Pd2Au3In3 [P4/mmm] by r²SCAN+rVV10 => formation energy from the elements -0.3 eV/atom
V3O5 [P2/c] by r²SCANh => formation energy from the elements -2.8 eV/atom; vs experimental value: formation enthalpy -465 kcal/mol (298 K)
InPtSc [P6̄2m, hexagonal] by r²SCAN+rVV10 => formation energy from the elements -1.0 eV/atom
Zn₂Pd₃Ba [P6/mmm, hexagonal] by r2SCAN => formation energy from the elements -0.7 eV/atom
AlZnPSe [R3m, rhombohedral] by r²SCAN+rVV10 => formation energy from the elements -0.8 eV/atom
Ti₇HfN₈ [Fm3̄m, cubic] by r²SCAN+rVV10 => formation energy from the elements -2.0 eV/atom
rock-salt barium oxide [Fm3̄m, cubic] by r2SCAN => formation energy from the elements -2.8 eV/atom; vs experimental value: formation enthalpy -553.5 kJ/mol (NaCl type, 298 K)
3R-molybdenum disulfide [R3m, rhombohedral] by r²SCAN+D4 => formation energy from the elements -1.0 eV/atom; vs experimental value: MoS2 (P63/mmc): formation enthalpy -65.8 kcal/mol (298 K, crystalline, fluorine bomb calorimetry)
Mn2Ni [I4/mmm] by r²SCAN+rVV10 => formation energy from the elements -0.2 eV/atom
Ca₂YW₂O₁₂As [I4₁/a, tetragonal] by HSE06 => formation energy from the elements -2.6 eV/atom
Cu₄ZrSc₅ [P4/mmm, tetragonal] by r2SCAN => formation energy from the elements -0.2 eV/atom
ZrGa₈Ge₃Br₃₂ [C2/m, monoclinic] by HSE06+D3 => formation energy from the elements -0.9 eV/atom
BiSbS₃ [Pnma, orthorhombic] by r²SCAN+rVV10 => formation energy from the elements -0.4 eV/atom
L21 AlCrCo₂ by r2SCAN => formation energy from the elements -0.2 eV/atom
rock-salt lead polonide by r2SCAN => formation energy from the elements -0.4 eV/atom
Rh₂Sr₃O₇ [Pbcn, orthorhombic] by r2SCAN => formation energy from the elements -2.1 eV/atom
Al₃Zr₂ [Fdd2, orthorhombic] by r²SCAN+rVV10 => formation energy from the elements -0.6 eV/atom; vs experimental value: formation enthalpy -298 kJ/mol (orthorhombic Al3Zr2 type (oF40), 298 K, solution calorimetry in liquid Al)
K2AgP [Cmcm] by r²SCAN+rVV10 => formation energy from the elements -0.4 eV/atom
Eu2OsH5 [I4mm] by r2SCAN => formation energy from the elements -0.6 eV/atom
Al₁₁GaMg₁₇H [P1, triclinic], spin-paired calculation by r2SCAN => formation energy from the elements 0.0 eV/atom
In₂Ag₇Mg₃ [I4/mmm, tetragonal] by r2SCAN => formation energy from the elements -0.1 eV/atom
Ti₃ZrO₈ [Cmmm, orthorhombic] by r²SCAN+U => formation energy from the elements -3.4 eV/atom
WZr₃N₆ [Ia3̄, cubic] by r2SCAN => formation energy from the elements -1.4 eV/atom
Tl₂Se₂S [P2₁/c, monoclinic] by r²SCAN+rVV10 => formation energy from the elements -0.2 eV/atom
VZr₁₁O₂₄ [P1, triclinic] by HSE06 => formation energy from the elements -3.5 eV/atom
Hg₃GeO₄ [P1, triclinic] by r2SCAN => formation energy from the elements -0.9 eV/atom
CoW₁₅B₁₆ [C2, monoclinic] by r2SCAN => formation energy from the elements -0.3 eV/atom
CuHg2AlTe4 [I-42m] by r2SCAN => formation energy from the elements -0.3 eV/atom
PrRbTe₄ [P4/nbm, tetragonal] by r²SCANh => formation energy from the elements -1.2 eV/atom
Cu2Ga2TeSe3 [C2] by r²SCAN+rVV10 => formation energy from the elements -0.5 eV/atom
SrThO3 [Pnma] by r2SCAN => formation energy from the elements -3.6 eV/atom
ZnCu₂GeSe₂S₂ [C2, monoclinic] by r2SCAN => formation energy from the elements -0.5 eV/atom